[BLYP] rock-salt barium monoxide: maximum phonon frequency at Γ with the non-analytical term correction = 377 cm⁻¹, LO(Γ) frequency = 377 cm⁻¹ [measured: zone-centre LO phonon 440 cm⁻¹]
[r²SCAN0] tetragonal ScAg2 (I4/mmm, #139): lattice constant a = 3.525 Å, unit-cell edge length c = 8.942 Å [measured: a = 3.519, c = 8.992 Å (MoSi2 type)]
[RPA] D8m Cr5Si3, structure from r2SCAN relaxation: cohesive energy (Ec) = 4.15 eV/atom
[revPBE] hexagonal Lu5Sn3 (P6_3/mcm, #193): lattice constant a = 8.828 Å, unit-cell edge length c = 6.435 Å
[B3LYP] K3Ta2AsSe11 (Cc) (remark: it relaxed far from the starting structure): mean atomic volume = 32.4 Å^3/atom [measured: volume 27.78 Å³/atom (diffraction)]
[vdW-DF3-opt2] pyrochlore Sn2Ta2O7: lattice constant a = 10.655 Å [measured: a = 10.57 Å (sukulaite)]
[revPBE+D3] NiTa2O6 (P42/mnm) (remark: D3 may have made this false; in its own antiferromagnetic order): total magnetic moment per atom = 0.00 μB/atom
[CAM-B3LYP] orthorhombic beryllium aluminum oxide (Pnma, #62), structure from r2SCAN relaxation: computed bandgap = 11.81 eV [measured: band gap 9.0 eV (chrysoberyl, single crystal)]
[RPBE] BaGa4Se7 (Pc): computed bandgap = 1.50 eV [measured: band gap 2.64 eV]
[PET-MAD, harmonic, on a structure that the potential relaxed and DFT didn't] zinc-blende cuprous bromide: TO phonon frequency at Γ = 136 cm⁻¹ [measured: zone-centre TO phonon 125 cm⁻¹ (zincblende)]
[DFT-r2SCAN] AlB2-type lutetium diboride (P6/mmm, #191): enthalpy of formation = -0.75 eV/atom
[r²SCAN+D3] α′-NaV2O5: lattice constant a = 3.587 Å, lattice parameter b = 11.219 Å, unit-cell edge length c = 4.677 Å [measured: a = 11.316, b = 3.611, c = 4.797 Å (alpha' high-temperature orthorhombic, 300 K, X-ray diffraction, on the paper's own axes)]
[DFT-r2SCAN] A15 Zr3Au (Pm-3n): enthalpy of formation = -0.37 eV/atom
[PET-OMATPES (a learned potential that was trained on r²SCAN), at its own relaxed structure and not DFT's] Ca(OH)2 (P-3m1): mean atomic volume = 10.7 Å^3/atom [measured: volume 10.97 Å³/atom (298 K, diffraction)]
[DFT-PBEsol] triclinic niobium(V) bromide (P-1, #2): mean atomic volume = 31.7 Å^3/atom [measured: volume 30.28 Å³/atom (215 K, diffraction)]
[vdW-DF2] monoclinic dimolybdenum trisulfide (P2_1/m, #11): total magnetic moment per atom = 0.00 μB/atom